Calculated properties

TaNO (space group I4₁md) (+1.5% isotropic strain within the (001) plane) was studied in B3LYP, where its computed lowest direct bandgap equals 2.880 eV. Experiment gives unstrained TaNO (C2/m) a smallest direct gap of 2.59 eV (powder, optical).